DFT results

Ba$_2$LaRh in P4/nmm, no. 129 was studied in r2SCAN meta-GGA, where its shear modulus equals 10.0 GPa, its elastic modulus equals 25.4 GPa, its Poisson's ratio (μ) equals 0.27, its crystal density equals 4.93 g cm⁻³, its bulk modulus −V(∂P/∂V) equals 17.8 GPa and its universal anisotropy index A^U equals 0.40.

Within r2SCAN+rVV10, GeTe in R-3m is found to have a shear modulus of 21.4 GPa, an elastic modulus of 51.3 GPa, a Poisson's ratio (μ) of 0.20, a crystal density of 5.84 g cm⁻³, a bulk modulus −V(∂P/∂V) of 23.7 GPa and a universal anisotropy index A^U of 2.4. Experiment gives GeTe (R3m) a shear modulus of 20 GPa (resonant ultrasound spectroscopy at room temperature), a Young's modulus of 50.9 GPa (resonant ultrasound spectroscopy at room temperature), a density of 6.14 g/cm³ and a bulk modulus of 36.7 GPa (resonant ultrasound spectroscopy at room temperature). Experiment gives GeTe (rhombohedral, R3m) a Poisson's ratio of 0.25 (ceramic, 300 K, derived from ultrasonic sound velocities).

Within r2SCAN meta-GGA, Y2NiIn in P4/mmm is found to have a shear modulus of 33.3 GPa, an elastic modulus of 86.8 GPa, a Poisson's ratio (μ) of 0.30, a crystal density of 6.39 g cm⁻³, a bulk modulus −V(∂P/∂V) of 72.9 GPa and a universal anisotropy index A^U of 0.24.

Within r2SCAN meta-GGA, HfZn$_3$ in Pm$\bar{3}$m, no. 221 is found to have a shear modulus of 40.4 GPa, an elastic modulus of 108 GPa, a Poisson's ratio (μ) of 0.34, a crystal density of 9.74 g cm⁻³, a bulk modulus −V(∂P/∂V) of 113 GPa and a universal anisotropy index A^U of 5.7.